First-principles data

Crystal	Space group	System	Functional	Remark	Volume [Å^3/atom]	observed
hexagonal-diamond Ge	-	-	PBE+D3(BJ)	-	23.1	Ge (Fd-3m): volume 22.64 Å³/atom (298 K, diffraction)
Pb$_{2}$CdS$_{2}$Se	#156	-	LAK	-	26.7	-
Mg$_{10}$AlAs	#38	-	SevenNet-l3i5 (machine-learned potential)	-	21.8	-
BaSrO$_{2}$	#123	-	rigid-ion Morse (force field)	-	19.0	-
NiPtF$_{6}$	#148	+1.5% isotropic strain within the (0001) plane	DFT-LDA	-	11.2	unstrained NiPtF6 (R-3): volume 12.00 Å³/atom (diffraction)
Mg$_{5}$Hg$_{3}$S$_{4}$Se$_{4}$	#160	+3% isotropic strain within the (0001) plane	GGA-PBE	-	27.3	-
AlPS4	P222	-	PBE+D3(BJ)	-	24.4	volume 23.99 Å³/atom (diffraction)
Zn$_{7}$S$_{4}$Se$_{3}$	#160	R3m ordering, 29% unlike pairs	PET-OMat-S+D3(BJ) (machine-learned potential)	-	20.8	-
RuNi$_{3}$Si$_{8}$	#65	-	GFN1-xTB (tight binding)	-	15.2	-
SiMoN2F4	Amm2	-	PBE+D3(BJ)	-	14.5	-
Au$_{2}$CuSn	#187	-	PET-OMat-S (machine-learned potential)	doubtful: it relaxed to a cell whose proportions differ from the given one's by over 8%	20.6	-
MoSn3S8	R-3m	+1% biaxial strain in the (0001) plane	GGA-PBE	-	24.4	-
Pt$_{2}$TlS$_{3}$	#164	-1.5% isotropic strain within the (0001) plane	GGA-PBE	-	23.2	-
simple cubic Sb	-	under 4.5 GPa	rSCAN	-	27.6	Sb (Pm-3m) at ambient pressure: volume 31.55 Å³/atom (diffraction)
SiSn	Fm-3m	-	GFN1-xTB (tight binding)	-	19.6	-
GaAlAsSb	#156	-2% isotropic strain within the (0001) plane	PBE+D3(BJ)	-	24.9	-
YAlO3	R-3c	-	DFT-LDA	-	9.8	YAlO3 (P63/mmc): volume 12.34 Å³/atom (diffraction)
GeS	#160	[0001] axis strained uniaxially by +1%	GGA-PBEsol	-	19.4	unstrained GeS (Pnma): volume 20.48 Å³/atom (diffraction)
C54 TiSi2	Fddd	-2% uniaxial strain along [001]	GGA-PBE	-	14.0	unstrained TiSi2 (Fddd): volume 14.14 Å³/atom (diffraction)
rock-salt ZrN	-	-	GGA-PBEsol	-	11.8	volume 11.99 Å³/atom (diffraction)
Zr$_{2}$GeSiO$_{8}$	#82	[100] axis strained uniaxially by -0.8%	rigid-ion Morse (force field)	-	10.2	-
diamond cubic Sn	-	-	GFN1-xTB (tight binding)	-	34.4	volume 34.19 Å³/atom (diffraction)
RuCoNiSi$_{6}$	#156	under 5 GPa	SevenNet-0 (machine-learned potential)	-	13.4	-
CoAl$_{2}$	#164	under 4 GPa	GGA-PBEsol	-	12.9	-